Calculated properties

Compound, Symmetry, Case, Theory, Average volume per atom [A^3/atom], expt.
Hg₄CdS₂Se₃, R3m, -, PET-OMAD-S (machine-learned potential), 27.2, -
ilmenite-type TiZnO₃, R3̄, -, rigid-ion Morse (force field), 10.4, -
ordered SnSe₀.₂Te₀.₈, R3̄m, -, r²SCAN, 31.2, -
ZnHg₂SeTe₂, I4̄m2, -, PBEsol, 30.4, -
ZrAuCu intermetallic, I4mm, -, r²SCAN, 17.1, -
Ag₅Pt intermetallic, Cmmm, -, r²SCAN, 16.8, -
HfZr2Cu, P4/mmm, -0.8% biaxial strain in the (001) plane, r²SCAN, 19.8, -
sodium tantalum bismuth oxide Na₂TaBiO₆, R3, at 8 gigapascals, r²SCAN, 11.8, -
fluorite-type LaH₂, -, (110) plane strained biaxially by +1%, LDA, 14.5, unstrained LaH2 (Fm-3m): volume 15.17 Å³/atom (diffraction)
Pt₃Au₆ZnHg₂ intermetallic, Cmm2, (100) plane strained biaxially by -1%, PET-OMat-S (machine-learned potential), 17.6, -
niobium gallium carbide Nb₂GaC, R3m, -, r²SCAN, 14.4, -
magnesium cadmium mercury sulfide MgCd₂HgS₄, Amm2, -, r²SCAN, 24.8, -
TiHfSi₂O₈, C222, -, r²SCAN, 10.6, -
trigonal Se, P3₁21, (101̄0) plane strained biaxially by -0.75%, vdW-DF2, 30.6, unstrained Se (P3121): volume 26.10 Å³/atom (diffraction)
zirconium silicide Zr₂Si, I4/mcm, -, HSE06, 19.3, volume 19.39 Å³/atom (diffraction)
Hf2B3C, Imm2, -, PET-OMAD-S (machine-learned potential), 9.4, -